Simulation summary

Zr3Si2 (zirconium silicide) (P4/mbm) was studied in r2SCAN, where its calculated density equals 5.850 g/cm³, its ⟨d_NN⟩ equals 2.650 angstrom, its a equals 7.104 angstrom, its c equals 3.710 angstrom and its average distance d_avg from Zr to the 4 nearest atoms equals 2.805 angstrom. When it is measured, the density is 5.9 g/cm³ (tetragonal, theoretical density) and a = 7.082 Å (U3Si2 type).

Within r2SCAN, Cu8TiPt2 intermetallic (Cm) is found to have a calculated density of 11.26 g/cm³, a ⟨d_NN⟩ of 2.560 angstrom, an a of 8.196 angstrom, a lattice parameter b of 3.741 angstrom, a c of 9.498 angstrom and an angle β between the conventional lattice vectors a and c of 106.6 deg.

Within r2SCAN, Sc2Ni4Pt4ZnAu (Pmm2) is found to have a calculated density of 12.81 g/cm³, a ⟨d_NN⟩ of 2.565 angstrom, an average distance d_avg from Au to the 16 nearest atoms of 2.979 angstrom and an average distance d_avg from Zn to the 16 nearest atoms of 2.963 angstrom.

ordered LaP0.25Sb0.75 (Cmmm) was studied in r2SCAN, where its calculated density equals 5.921 g/cm³, its ⟨d_NN⟩ equals 3.174 angstrom, its a equals 9.122 angstrom, its lattice parameter b equals 12.88 angstrom, its c equals 4.545 angstrom and its average distance d_avg from Sb to the 6 nearest atoms equals 3.250 angstrom.

HfZr2Se3TeS2 (Cm) was studied in r2SCAN+D3(BJ), where its calculated density equals 5.697 g/cm³, its ⟨d_NN⟩ equals 2.621 angstrom, its a equals 14.21 angstrom, its lattice parameter b equals 3.765 angstrom, its c equals 8.949 angstrom and its angle β between the conventional lattice vectors a and c equals 106.0 deg.

Within PBEsol, Ni2Co4PdPt intermetallic (Pm) is found to have a calculated density of 11.55 g/cm³, a ⟨d_NN⟩ of 2.451 angstrom, an average distance d_avg from Pd to the 12 nearest atoms of 2.613 angstrom and an average distance d_avg from Pt to the 12 nearest atoms of 2.610 angstrom.

ordered SnCd3Te0.5S0.5Se3 (Amm2) was studied in r2SCAN, where its calculated density equals 6.607 g/cm³, its ⟨d_NN⟩ equals 2.814 angstrom, its a equals 8.210 angstrom, its lattice parameter b equals 8.189 angstrom, its c equals 11.55 angstrom and its average distance d_avg from S to the 6 nearest atoms equals 2.813 angstrom.

InGaS2 (C2/m) was studied in r2SCAN+D3(BJ), where its calculated density equals 4.322 g/cm³, its ⟨d_NN⟩ equals 2.368 angstrom, its a equals 16.12 angstrom, its lattice parameter b equals 3.706 angstrom, its c equals 6.459 angstrom and its angle β between the conventional lattice vectors a and c equals 97.80 deg.

Au4Cu2Li3 intermetallic (C2/m) was studied in r2SCAN, where its calculated density equals 11.72 g/cm³, its ⟨d_NN⟩ equals 2.625 angstrom, its a equals 11.70 angstrom, its lattice parameter b equals 3.963 angstrom, its c equals 6.030 angstrom and its angle β between the conventional lattice vectors a and c equals 108.5 deg.

TiAgAuGa intermetallic (P4/nmm) was studied in r2SCAN, where its calculated density equals 10.39 g/cm³, its ⟨d_NN⟩ equals 2.802 angstrom, its a equals 4.252 angstrom, its c equals 7.467 angstrom, its average distance d_avg from Au to the 12 nearest atoms equals 2.889 angstrom and its average distance d_avg from Ag to the 12 nearest atoms equals 2.889 angstrom.

Ba6Sc3AlO12 (barium scandium aluminum oxide) (Amm2) was studied in r2SCAN, where its calculated density equals 5.462 g/cm³, its ⟨d_NN⟩ equals 2.172 angstrom, its a equals 5.770 angstrom, its lattice parameter b equals 5.771 angstrom, its c equals 21.51 angstrom and its average distance d_avg from Al to the 5 nearest atoms equals 1.938 angstrom.

Within PBEsol, Al3GaBi4S8 (P-1) is found to have a calculated density of 5.920 g/cm³, a ⟨d_NN⟩ of 2.493 angstrom, an a of 7.021 angstrom, a lattice parameter b of 7.026 angstrom, a c of 8.402 angstrom and an average distance d_avg from Al to the 6 nearest atoms of 2.407 angstrom.

PdCu4Au2 intermetallic (P-4m2) was studied in r2SCAN, where its calculated density equals 12.11 g/cm³, its ⟨d_NN⟩ equals 2.568 angstrom, its average distance d_avg from Au to the 8 nearest atoms equals 2.640 angstrom and its average distance d_avg from Cu to the 8 nearest atoms equals 2.622 angstrom.

Zr3AlN (Cmcm) was studied in r2SCAN, where its calculated density equals 5.973 g/cm³, its ⟨d_NN⟩ equals 2.395 angstrom, its a equals 3.372 angstrom, its lattice parameter b equals 11.54 angstrom, its c equals 8.987 angstrom and its average distance d_avg from Zr to the 2 nearest atoms equals 2.278 angstrom. When Zr3AlN (Cmcm) is measured, a = 3.369, b = 11.498, c = 8.982 Å (single crystal, single-crystal X-ray diffraction, on the paper's own axes).

Within r2SCAN, ordered Sn0.6Si0.3Ge0.1 (R3m) is found to have a calculated density of 4.970 g/cm³, a ⟨d_NN⟩ of 2.590 angstrom, an a of 4.348 angstrom, a c of 53.22 angstrom, an average distance d_avg from Ge to the 4 nearest atoms of 2.593 angstrom and an average distance d_avg from Si to the 4 nearest atoms of 2.615 angstrom.

Within r2SCAN, AgAuTa2S6 (C2/m) is found to have a calculated density of 7.646 g/cm³, a ⟨d_NN⟩ of 2.460 angstrom, an a of 14.28 angstrom, a lattice parameter b of 3.390 angstrom, a c of 7.714 angstrom and an angle β between the conventional lattice vectors a and c of 92.05 deg.

Ac4Cu3AgO4SeS3 (Cm) was studied in HSE06, where its calculated density equals 7.887 g/cm³, its ⟨d_NN⟩ equals 2.452 angstrom, its a equals 8.273 angstrom, its lattice parameter b equals 8.279 angstrom, its c equals 9.786 angstrom and its angle β between the conventional lattice vectors a and c equals 114.7 deg.

ordered Mg0.2Hg0.8Se0.6S0.2Te0.2 (C2221) was studied in r2SCAN, where its calculated density equals 6.952 g/cm³, its ⟨d_NN⟩ equals 2.620 angstrom, its a equals 6.199 angstrom, its lattice parameter b equals 30.41 angstrom, its c equals 6.200 angstrom and its average distance d_avg from S to the 4 nearest atoms equals 2.535 angstrom.

Hf2TiVMo8 intermetallic (P-4m2) was studied in r2SCAN, where its calculated density equals 9.832 g/cm³, its ⟨d_NN⟩ equals 2.777 angstrom, its a equals 5.270 angstrom, its c equals 7.439 angstrom, its average distance d_avg from V to the 16 nearest atoms equals 3.117 angstrom and its average distance d_avg from Hf to the 16 nearest atoms equals 3.123 angstrom.

Within r2SCAN, YScCu2O2TeSe (Imm2) is found to have a calculated density of 6.184 g/cm³, a ⟨d_NN⟩ of 2.346 angstrom, an a of 5.419 angstrom, a lattice parameter b of 5.453 angstrom, a c of 18.16 angstrom and an average distance d_avg from Se to the 4 nearest atoms of 2.530 angstrom.

Within r2SCAN, W2ReMoSn2 (Cmcm) is found to have a calculated density of 13.32 g/cm³, a ⟨d_NN⟩ of 2.731 angstrom, an a of 4.482 angstrom, a lattice parameter b of 22.01 angstrom, a c of 4.483 angstrom and an average distance d_avg from Mo to the 13 nearest atoms of 2.921 angstrom.

Within HSE06, Ti4FeRu3Al8 intermetallic (P-43m) is found to have a calculated density of 5.729 g/cm³, a ⟨d_NN⟩ of 2.602 angstrom, an a of 6.056 angstrom, an average distance d_avg from Ru to the 8 nearest atoms of 2.634 angstrom and an average distance d_avg from Fe to the 8 nearest atoms of 2.589 angstrom.

Within HSE06, La3GaAl4O12 (lanthanum gallium aluminum oxide) (Cm) is found to have a calculated density of 4.911 g/cm³, a ⟨d_NN⟩ of 1.889 angstrom, an a of 11.12 angstrom, a lattice parameter b of 7.395 angstrom, a c of 7.238 angstrom and an angle β between the conventional lattice vectors a and c of 116.7 deg.

Within PBEsol, Ca2SiTe3Se (Amm2) is found to have a calculated density of 4.298 g/cm³, a ⟨d_NN⟩ of 2.746 angstrom, an a of 3.974 angstrom, a lattice parameter b of 11.81 angstrom, a c of 9.381 angstrom and an average distance between each Se atom and its closest neighbour of 2.627 angstrom.

TiTa2Si5Ge (C2) was studied in r2SCAN, where its calculated density equals 7.900 g/cm³, its ⟨d_NN⟩ equals 2.576 angstrom, its a equals 4.773 angstrom, its lattice parameter b equals 8.306 angstrom, its c equals 6.605 angstrom and its angle β between the conventional lattice vectors a and c equals 90.05 deg.

BaSr2TaN3 (barium strontium tantalum nitride) (Amm2) was studied in HSE06, where its calculated density equals 6.004 g/cm³, its ⟨d_NN⟩ equals 2.255 angstrom, its a equals 5.685 angstrom, its lattice parameter b equals 9.186 angstrom, its c equals 11.34 angstrom and its average distance d_avg from Sr to the 4 nearest atoms equals 2.782 angstrom.

Within HSE06, Rb8K4As3P (Imm2) is found to have a calculated density of 2.808 g/cm³, a ⟨d_NN⟩ of 3.488 angstrom, an a of 5.872 angstrom, a lattice parameter b of 21.67 angstrom, a c of 10.19 angstrom and an average distance d_avg from As to the 11 nearest atoms of 3.686 angstrom.

CoCuAu4Sn8 intermetallic (P-1) was studied in r2SCAN, where its calculated density equals 9.994 g/cm³, its ⟨d_NN⟩ equals 2.649 angstrom, its a equals 6.717 angstrom, its lattice parameter b equals 6.783 angstrom, its c equals 8.010 angstrom and its average distance d_avg from Co to the 8 nearest atoms equals 2.643 angstrom.

Within r2SCAN, Ti2CoNiPt4Al4 (Cm) is found to have a calculated density of 10.85 g/cm³, a ⟨d_NN⟩ of 2.562 angstrom, an a of 7.732 angstrom, a lattice parameter b of 7.844 angstrom, a c of 5.888 angstrom and an angle β between the conventional lattice vectors a and c of 109.1 deg.

Within r2SCAN, Sc4Rh8Zn2CdGa (I4/mmm) is found to have a calculated density of 8.965 g/cm³, a ⟨d_NN⟩ of 2.677 angstrom, an a of 6.254 angstrom, a c of 12.46 angstrom, an average distance d_avg from Ga to the 8 nearest atoms of 2.655 angstrom and an average distance d_avg from Cd to the 8 nearest atoms of 2.783 angstrom.

Within r2SCAN, CuNiAl3 intermetallic (Cmcm) is found to have a calculated density of 5.138 g/cm³, a ⟨d_NN⟩ of 2.521 angstrom, an a of 3.951 angstrom, a c of 3.953 angstrom, an average distance d_avg from Ni to the 8 nearest atoms of 2.526 angstrom and an average distance d_avg from Cu to the 8 nearest atoms of 2.526 angstrom.

La3YAu4Ge4 (lanthanum yttrium gold germanide) (C2/m) was studied in r2SCAN, where its calculated density equals 9.392 g/cm³, its ⟨d_NN⟩ equals 2.775 angstrom, its a equals 18.04 angstrom, its lattice parameter b equals 4.451 angstrom, its c equals 7.716 angstrom and its angle β between the conventional lattice vectors a and c equals 115.3 deg.